Crystal & Symmetry & Case & Functional & Remark & Result & experimental value \\
\hline
tolovkite (IrSbS) & No. 198 & - & HSE & - & V/N 18 Å³ per atom & IrSbS (Pca21): volume 18.23 Å³/atom (diffraction) \\
FeB-type HfSi & Pnma & (001) surface, 5.2 Å film & rev-vdW-DF2 & - & work function φ 4.4 eV & - \\
rhombohedral Mg$_3$Y$_4$Bi & No. 166 & (10-10) surface plane, thickness t = 7.7 Å & PET-MAD-S 1.6 (machine-learned potential) & - & surface energy γ 1.0 J/m² & - \\
PdSnSe$_3$ & - & sheet & DFT-LDA & doubtful: the average over energy may be far from the value at the Fermi level itself, and can even change the other way & near-Fermi-level density of states (DOS, window half-width ≈ 0.4 eV) 0.431 states/eV per atom & - \\
tetragonal Y$_2$Pt$_2$Sn & No. 127 & (100) surface plane, thickness t = 7.6 Å & r2SCAN+SOC & - & surface energy γ 1.5 J/m² & - \\
rhombohedral Zr$_4$C$_3$P & No. 166 & - & MACE-MPA-0 (machine-learned potential) & - & c$_{44}$ 139.1 GPa; Poisson's ratio (Voigt–Reuss–Hill average) 0.240; longitudinal acoustic velocity (polycrystalline average) 7.691 km s⁻¹; S-wave velocity of the polycrystalline material 4.496 km s⁻¹; elastic-constant Debye temperature T$_D$ 611.7 K & - \\
tetragonal PtPdCuSn & No. 119 & Au dopant on a Pt site (Au$_{Pt}$), on 1 of 8 sublattice sites & MACE-MPA-0 (machine-learned potential) & - & substitution energy E$_{sub}$ 0.8 eV & - \\
monoclinic Ga3 S1 Se1 Te1 & Cm & 2D sheet, number of layers: 2 & DFT-LDA & - & cleavage energy 0.2 J/m² & - \\
Nb2Ru3Al & P4/mmm & (110) surface, 8.7 Å film & optB86b-vdW & - & work function φ 4.6 eV & - \\
LuAlTa2O8 & P2 & - & HSE & doubtful: it includes the strain energy of another functional's geometry & enthalpy of mixing ΔH$_{mix}$ from the P2/c end members LuTaO$_4$ and AlTaO$_4$ 56.45 meV atom⁻¹ & - \\
monoclinic YNbO$_4$ & No. 13 & (010) surface plane, thickness t = 10.8 Å & GGA-PBEsol & - & IP 7.1 eV & - \\
TaNbRu5Co & P4/mmm & Fe substituting for Co, 1 in 4 & r²SCAN & doubtful & substitution energy E$_{sub}$ -0.5 eV & - \\
tetragonal WRhPt & No. 107 & (110) surface plane, thickness t = 9.7 Å & DFT-LDA & - & work function φ 5.0 eV & - \\
rhombohedral Mn$_2$HfSnO$_6$ & No. 146 & Ga dopant on a Mn site (Ga$_{Mn}$) (6-fold site), on 1 of 8 sublattice sites & r²SCAN & - & lattice parameter a 5.365 Å; length of lattice vector c 14.29 Å; mean dopant-site bond length (CN = 6) 2.045 Å; per-atom volume change ΔV/V$_0$ 0.180 % & - \\
6R-TaSe$_2$ & - & Gd dopant on a Ta site (Gd$_{Ta}$) (site 2 of 2), on 1 of 8 sublattice sites & rVV10 & - & lattice parameter a 3.588 Å; length of lattice vector c 38.14 Å; mean dopant-site bond length (CN = 6) 2.809 Å; per-atom volume change ΔV/V$_0$ 4.104 % & - \\
monoclinic Ti$_3$MoN$_2$ & No. 12 & (100) surface plane, thickness t = 8.5 Å & r²SCAN & - & work function φ 3.3 eV & - \\
Ru3GaAl2 & Cmmm & - & HSE & - & near-Fermi-level density of states (DOS, window half-width ≈ 0.4 eV) 0.608 states/eV per atom & - \\
triclinic H$_4$CdCN$_2$OCl$_2$ & No. 2 & Te dopant on a Cl site (Te$_{Cl}$) (2-fold site), on 1 of 8 sublattice sites & N12 & - & total spin moment m$_s$ of the cell 1 μB; largest on-site spin moment 0.337 μB & - \\
orthorhombic FePd$_5$ & No. 65 & - & PET-OMat-S (machine-learned potential) & - & Hill-averaged shear modulus G$_H$ 58.73 GPa; VRH Young's modulus 154.8 GPa; Poisson's ratio (Voigt–Reuss–Hill average) 0.317; longitudinal acoustic velocity (polycrystalline average) 4.479 km s⁻¹; S-wave velocity of the polycrystalline material 2.317 km s⁻¹; elastic-constant Debye temperature T$_D$ 314.0 K & - \\
cubic Li$_3$MnPt$_4$Sn$_4$ & No. 215 & - & r²SCAN & not the ground state & E$_f$ -0.6 eV per atom & - \\
cubic Ti$_3$Ru & No. 225 & (110) surface plane, thickness t = 4.4 Å & GGA-PBEsol & - & surface energy γ 2.1 J/m² & - \\
β-LiFePO$_4$ & - & - & TM & - & calculated HOMO-LUMO energy gap ΔE$_{HL}$ 0.226 eV & - \\
tetragonal Ba$_5$Ga & No. 123 & - & rVV10 & - & E$_f$ -0.1 eV per atom & - \\
monoclinic BiSb$_3$S$_3$Te$_3$ & No. 6 & sheet, number of layers: 1 & rVV10 & doubtful & IP 5.4 eV & - \\
L21 ScCu$_2$Ga & - & (110) surface plane, thickness t = 4.3 Å & GGA-PBEsol & - & work function φ 3.8 eV & - \\
hexagonal NaFeH$_3$ & No. 194 & Cr dopant on a Fe site (Cr$_{Fe}$), on 1 of 6 sublattice sites & SevenNet-l3i5 (machine-learned potential) & - & substitution energy E$_{sub}$ -0.2 eV & - \\
Cr3Si-type Nb$_3$Al & - & - & SCAN & - & near-Fermi-level density of states (DOS, window half-width ≈ 0.4 eV) 1.235 states/eV per atom & - \\
RbK3Cl8 & P1 & - & HSE & doubtful: it includes the strain energy of another functional's geometry & enthalpy of mixing ΔH$_{mix}$ from the C2/m end members KCl$_2$ and RbCl$_2$ 3.042 meV atom⁻¹ & - \\
trigonal Ba$_2$NH & No. 164 & (11-20) surface plane, thickness t = 9.6 Å & GGA-PBEsol & - & surface energy γ 0.6 J/m² & - \\
monoclinic ScGaN$_2$ & No. 12 & (010) surface plane, thickness t = 7.7 Å & HSE12s & doubtful: the cell's symmetry or starting geometry may have kept it from a lower structure & IP 4.6 eV & - \\
tetragonal LaYAgAl & No. 99 & (110) surface plane, thickness t = 5.0 Å & rev-vdW-DF2 & - & work function φ 3.1 eV & - \\
tetragonal Co$_4$NiIn$_5$ & No. 123 & (110) surface plane, thickness t = 4.4 Å & GGA-PBEsol & - & surface energy γ 1.2 J/m² & - \\